[r²SCAN+rVV10] Ti3B4Bi2 (Immm): B_0 = 76 GPa
[DD-r²SCANH with spin-orbit coupling] magnesium zinc beryllium telluride (Mg2ZnBeTe4) (Pc): calculated bandgap energy = 3.35 eV
[r2SCAN meta-GGA] scandium nickel silicide (ScNi4Si) (P6_3/mmc): calculated bandgap energy = 0.00 eV
[r2SCAN meta-GGA] Mg3Pt intermetallic (Pm-3m): enthalpy of formation = -0.50 eV/atom; vs measured: Mg3Pt (P63cm): formation enthalpy = -215.6 kJ/mol (powder, 298 K, solution calorimetry)